Calculated properties

| crystal | space group | experiment | method | result |
|---|---|---|---|---|
| Fe2YbO4 | R-3m, rhombohedral | a = 3.44, c = 25.2 Å (298 K, powder x-ray diffraction) | GGA-PBEsol | a-axis length 3.404 Å; unit cell dimension c 24.932 Å |
| ErSi2 | P6/mmm | a = 3.799, c = 4.089 Å (AlB2 type) | r²SCAN | a-axis length 4.053 Å; unit cell dimension c 3.898 Å |
| monoclinic HfO2 | P21/c | a = 5.117, b = 5.175, c = 5.291 Å (on the paper's own axes) | revPBE | a-axis length 5.192 Å; b 5.233 Å; unit cell dimension c 5.388 Å; angle between the a and c axes 99.69 deg |
| SrN6 | Fddd, orthorhombic | a = 6.12, b = 11.546, c = 11.826 Å (single crystal, single-crystal X-ray diffraction, on the paper's own axes) | GGA-PBE | a-axis length 6.173 Å; b 11.639 Å; unit cell dimension c 12.135 Å |
| ThSi2-type BaGe2 | - | a = 4.769, c = 14.737 Å | B3LYP | a-axis length 4.921 Å; unit cell dimension c 14.916 Å |
| trigonal Bi2Cs3Br9 | - | a = 7.972, c = 9.867 Å (diffraction) | GGA-PBEsol | a-axis length 7.912 Å; unit cell dimension c 9.809 Å |
| scheelite-type MoSrO4 | - | a = 5.371, c = 11.964 Å (tetragonal) | PBE+D3 | a-axis length 5.416 Å; unit cell dimension c 12.041 Å |
| PtHg2 | P4/mmm | a = 4.675, c = 2.918 Å (PtHg2 type, tetragonal) | r2SCAN+D4 | a-axis length 4.741 Å; unit cell dimension c 2.948 Å |
| 312 MAX phase Ti3GeC2 | - | a = 3.087 Å (powder, X-ray diffraction) | optB86b-vdW | a-axis length 3.083 Å; unit cell dimension c 17.762 Å |
| antifluorite Be2B | - | a = 4.661 Å (fluorite type) | revPBE+D3 | a-axis length 4.467 Å |
| CsCl-type AlCo | - | a = 2.857 Å (CsCl type) | optB86b-vdW | a-axis length 2.836 Å |
| HgIn2Te4 | I-42m | a = 6.186, c = 12.37 Å (defect stannite) | HSE | a-axis length 6.262 Å; unit cell dimension c 12.838 Å |
| RhTi | P4/mmm, tetragonal | a = 2.988, c = 3.35 Å (diffraction) | OFR2 | a-axis length 2.929 Å; unit cell dimension c 3.388 Å |
| K2AgVS4 | Fddd | a = 5.807, b = 12.939, c = 22.296 Å (diffraction, on the paper's own axes) | PBE+U | a-axis length 5.841 Å; b 13.255 Å; unit cell dimension c 22.691 Å |
| CdBi2S4 | C2/m, monoclinic | a = 13.12, b = 3.986, c = 14.623 Å (single crystal, 296.2 K, single-crystal X-ray diffraction, on the paper's own axes) | OFR2 | a-axis length 13.035 Å; b 3.967 Å; unit cell dimension c 14.606 Å; angle between the a and c axes 116.10 deg |
| CoLaGe3 | I4mm, tetragonal | a = 4.351, c = 9.872 Å (tetragonal BaNiSn3 type, 300 K, powder X-ray diffraction) | LDA | a-axis length 4.268 Å; unit cell dimension c 9.684 Å |
| SnMgSrSe4 | Fdd2, orthorhombic | a = 21.76, b = 21.858, c = 13.406 Å (293 K, diffraction, on the paper's own axes) | B3LYP | a-axis length 22.470 Å; b 22.605 Å; unit cell dimension c 13.672 Å |
| tetragonal VCeO4 | I4_1/amd, tetragonal | a = 7.402, c = 6.498 Å (zircon, 300 K, neutron powder diffraction) | r2SCAN0 | a-axis length 7.367 Å; unit cell dimension c 6.474 Å |
| Mn4Nb2O9 | P-3c1 | a = 5.324, c = 14.322 Å (powder, 295 K, X-ray diffraction) | GGA-PBEsol | a-axis length 5.210 Å; unit cell dimension c 14.248 Å |
| Cs3As | P6_3cm, hexagonal | a = 10.783, c = 11.147 Å (293 K, diffraction) | SCAN | a-axis length 10.820 Å; unit cell dimension c 11.225 Å |
| half-Heusler ZnLiP | - | a = 5.779 Å (experimental value quoted from Pearson's Handbook) | B3LYP | a-axis length 5.804 Å |
| Ag3PO4 | P-43n, cubic | a = 6.004 Å (cubic, X-ray diffraction) | r2SCANh | a-axis length 6.014 Å |
| Ba2NiWO6 | Fm-3m | a = 8.075 Å (polycrystal, powder X-ray diffraction) | LDA | a-axis length 7.917 Å |
| Pt2B | P6_3/mmc, hexagonal | - | r²SCAN | a-axis length 2.926 Å; unit cell dimension c 10.344 Å |